First-principles data

PBEsol ΔSCF, scaled to measurement run on Hf3Sr2O8 [C2/m] finished: estimated position of the lowest-energy 4f–5d absorption of trivalent cerium = 3.86 eV
PBEsol ΔSCF, scaled to measurement run on Ga2Ca3Si3O12 garnet finished: estimated position of the lowest-energy 4f–5d absorption of trivalent cerium = 2.71 eV
r2SCAN+U ΔSCF, scaled to measurement run on Na2GdCl5 [Pnma] finished: estimated position of the lowest-energy 4f–5d absorption of trivalent cerium = 3.70 eV
PBEsol ΔSCF, scaled to measurement run on Ba2Si5N8 [Pmn21] finished: estimated position of the lowest-energy 4f–5d absorption of trivalent cerium = 2.94 eV
r2SCAN+U ΔSCF, scaled to measurement run on LaKSiO4 [Pnma] finished: estimated position of the lowest-energy 4f–5d absorption of trivalent cerium = 3.41 eV
r2SCAN+U ΔSCF, scaled to measurement run on alpha-BaZrP2O8 [C2/m] finished: estimated position of the lowest-energy 4f–5d absorption of trivalent cerium = 4.21 eV
r2SCAN+U ΔSCF, scaled to measurement run on GdNaO2 [I41/amd] finished: estimated position of the lowest-energy 4f–5d absorption of trivalent cerium = 2.99 eV
r2SCAN+U ΔSCF, scaled to measurement run on Sr2TeF2 [I4/mmm] finished: estimated position of the lowest-energy 4f–5d absorption of trivalent cerium = 2.69 eV